First-principles data

Calculations on CaLaPb6 intermetallic (No. 225) with DFT-HSE06 yield a near-Fermi-level density of states (DOS, window half-width ≈ 0.4 eV) of 0.442 states/eV per atom. With DFT-HSE06, we obtain for Ti2MoC2Si (No. 186) a near-Fermi-level density of states (DOS, window half-width ≈ 0.4 eV) of 0.265 states/eV per atom. With DFT (LDA), we obtain for Fe6Co4NiPt intermetallic (No. 12) a near-Fermi-level density of states (DOS, window half-width ≈ 0.4 eV) of 1.155 states/eV per atom, a spin polarization near the Fermi level of -49.58 % and a highest spin magnetic moment among all atomic sites of 2.598 μB. With DFT-PBEsol, we obtain for Co2HfV intermetallic (No. 123) a near-Fermi-level density of states (DOS, window half-width ≈ 0.4 eV) of 1.070 states/eV per atom, a spin polarization near the Fermi level of 49.02 %, a maximum zone-centre phonon frequency ω_max of the modelled cell of 238.2 cm-1, a highest spin magnetic moment among all atomic sites of 1.062 μB and a formation energy referenced to the Pm-3m phases of CoV and CoHf of 77.59 meV per atom. With DFT-HSE06, we obtain for BaSr3Hg4In4 intermetallic (No. 6) a near-Fermi-level density of states (DOS, window half-width ≈ 0.4 eV) of 0.406 states/eV per atom. With rSCAN, we obtain for HfMoZrCN2 (No. 63) (at 8 GPa) a near-Fermi-level density of states (DOS, window half-width ≈ 0.4 eV) of 0.514 states/eV per atom. Calculations on MgZr2In intermetallic (No. 69) with vdW-DF2 yield a near-Fermi-level density of states (DOS, window half-width ≈ 0.4 eV) of 0.976 states/eV per atom. Calculations on Mg2SnPb3As4 (magnesium tin lead arsenide) (No. 6) with DFT-HSE06 yield a near-Fermi-level density of states (DOS, window half-width ≈ 0.4 eV) of 0.183 states/eV per atom and a formation energy referenced to the R-3m phases of MgSn2As2 and MgPb2As2 of 2.562 meV per atom. Calculations on In2B4As3N3 (No. 156) with mBEEF yield a near-Fermi-level density of states (DOS, window half-width ≈ 0.4 eV) of 0.143 states/eV per atom. Calculations on HfZrAuCu intermetallic (No. 35) with r²SCAN+rVV10 yield a near-Fermi-level density of states (DOS, window half-width ≈ 0.4 eV) of 0.502 states/eV per atom. Calculations on Ti2TaMoNb2C6 (No. 5) (-1.5% biaxial strain in the (001) plane, other dimensions held) with DFT-HSE06 yield a near-Fermi-level density of states (DOS, window half-width ≈ 0.4 eV) of 0.246 states/eV per atom, an E(ε) − E(0) of 11.99 meV per atom and a mean in-plane normal stress in the tension-positive convention of -12.63 GPa. Calculations on CrSe2 (chromium selenide) (No. 205) with LDA+SOC yield a near-Fermi-level density of states (DOS, window half-width ≈ 0.4 eV) of 0.564 states/eV per atom, a highest spin magnetic moment among all atomic sites of 2.466 μB and a largest orbital moment magnitude on any atom of 0.005 μB. With rev-vdW-DF2, we obtain for D022 NbAl3 a near-Fermi-level density of states (DOS, window half-width ≈ 0.4 eV) of 0.179 states/eV per atom. Calculations on PdPtTe2 (C2/m) with DFT-HSE06 yield a near-Fermi-level density of states (DOS, window half-width ≈ 0.4 eV) of 0.395 states/eV per atom and a formation energy referenced to the P63/mmc phases of PdTe and PtTe of -30.32 meV per atom. With LAK, we obtain for NbOsRh2 intermetallic (No. 12) a near-Fermi-level density of states (DOS, window half-width ≈ 0.4 eV) of 0.653 states/eV per atom. With DFT-r2SCAN, we obtain for RuTi intermetallic (No. 166) a near-Fermi-level density of states (DOS, window half-width ≈ 0.4 eV) of 0.247 states/eV per atom, a Hill-averaged shear modulus G_H of 116.7 GPa, a Hill-averaged Young's modulus of 299.7 GPa, a C11 of 378.2 GPa, a C12 of 144.1 GPa and a C13 of 169.8 GPa. With r²SCAN+D3(BJ), we obtain for AlB2-type ScB2 a near-Fermi-level density of states (DOS, window half-width ≈ 0.4 eV) of 0.271 states/eV per atom, a direction-averaged ω_p of 5.612 eV, an ab-plane unscreened plasma frequency of 5.740 eV, an intraband plasma energy for polarisation parallel to the c axis of 5.348 eV, a directionally averaged resistivity–mean free path product of 10.50 10⁻¹⁶ Ω m² and a ρ_0λ within the basal plane of 9.878 10⁻¹⁶ Ω m². Calculations on ordered LaAs0.5Sb0.5 (No. 166) with GAM yield a near-Fermi-level density of states (DOS, window half-width ≈ 0.4 eV) of 0.296 states/eV per atom. With rVV10, we obtain for CdFeSn intermetallic (No. 129) a near-Fermi-level density of states (DOS, window half-width ≈ 0.4 eV) of 0.920 states/eV per atom, a Hill-averaged shear modulus G_H of 22.36 GPa, a Hill-averaged Young's modulus of 59.72 GPa, a maximum zone-centre phonon frequency ω_max of the modelled cell of 202.6 cm-1, a highest spin magnetic moment among all atomic sites of 2.199 μB and a ν_H of 0.335. With AM05, we obtain for Zr4Co4ZnAg (C2/m) a near-Fermi-level density of states (DOS, window half-width ≈ 0.4 eV) of 0.945 states/eV per atom. Calculations on Hf3ZrV2N6 (hafnium zirconium vanadium nitride) (No. 187) (on the lattice of Hf3ZrNb2N6) with DFT-HSE06 yield a near-Fermi-level density of states (DOS, window half-width ≈ 0.4 eV) of 0.373 states/eV per atom. With DFT-r2SCAN, we obtain for BaTaO3 (barium tantalum oxide) (No. 65) (on the lattice of SrTaO3) a near-Fermi-level density of states (DOS, window half-width ≈ 0.4 eV) of 0.219 states/eV per atom. With BEEF-vdW, we obtain for YNi3Al4 intermetallic (No. 229) a near-Fermi-level density of states (DOS, window half-width ≈ 0.4 eV) of 0.976 states/eV per atom and a maximum zone-centre phonon frequency ω_max of the modelled cell of 420.9 cm-1. With HSEsol, we obtain for Y8Si5C (No. 82) (-1.2% biaxial strain in the (001) plane) a near-Fermi-level density of states (DOS, window half-width ≈ 0.4 eV) of 0.265 states/eV per atom, an E(ε) − E(0) of 4.211 meV per atom and a mean in-plane normal stress in the tension-positive convention of -2.556 GPa. With r²SCAN+SOC, we obtain for LuScIn2 (P4/mmm) a near-Fermi-level density of states (DOS, window half-width ≈ 0.4 eV) of 0.728 states/eV per atom and a formation energy referenced to the P4/mmm phases of ScIn and LuIn of 5.454 meV per atom. With r²SCAN+D3(BJ), we obtain for Sc6As2PSe3 (No. 12) (+1.2% uniaxial strain along [100]) a near-Fermi-level density of states (DOS, window half-width ≈ 0.4 eV) of 0.393 states/eV per atom, an E(ε) − E(0) of 1.374 meV per atom and a σ (uniaxial, tension positive) of 1.855 GPa. Measurements on unstrained MnB2 (P6/mmm) find an ordered moment of 2.6 μB (powder, for Mn, neutron diffraction). With DFT-PBEsol, we obtain for AlB2-type MnB2 (+1.5% uniaxial strain along [1-100]) a near-Fermi-level density of states (DOS, window half-width ≈ 0.4 eV) of 0.268 states/eV per atom, a maximum zone-centre phonon frequency ω_max of the modelled cell of 892.0 cm-1, a highest spin magnetic moment among all atomic sites of 2.142 μB, an E(ε) − E(0) of 2.715 meV per atom and a σ (uniaxial, tension positive) of 7.866 GPa. Calculations on Yb4AgPt3Sb4 (P-43m) with LAK (remark: doubtful) yield a near-Fermi-level density of states (DOS, window half-width ≈ 0.4 eV) of 0.508 states/eV per atom. Calculations on PtAu2Zn intermetallic (No. 35) with DFT-r2SCAN yield a near-Fermi-level density of states (DOS, window half-width ≈ 0.4 eV) of 0.285 states/eV per atom. Calculations on V5WN6 (vanadium tungsten nitride) (No. 189) with vdW-DF-cx yield a near-Fermi-level density of states (DOS, window half-width ≈ 0.4 eV) of 0.248 states/eV per atom. With DFT-PBEsol, we obtain for TiNbRu2 intermetallic (No. 12) a near-Fermi-level density of states (DOS, window half-width ≈ 0.4 eV) of 1.124 states/eV per atom. With DFT-HSE06, we obtain for Ti6Mn3TlSn2 (Cmmm) a near-Fermi-level density of states (DOS, window half-width ≈ 0.4 eV) of 0.499 states/eV per atom.